Calculated properties

formula	symmetry	system	experiment	method	result
MgZn3O4	P3m1	under biaxial strain of +2% in the (0001) plane	MgZn3O4 (alloy, P63mc): band gap 3.83 eV (film, optical absorption)	WC	theoretical band gap 1.1 eV
Pb6S5Se	C2/m	under biaxial strain of +3% in the (100) plane	-	PET-OMat-S (machine-learned potential)	volume 29 Å³/atom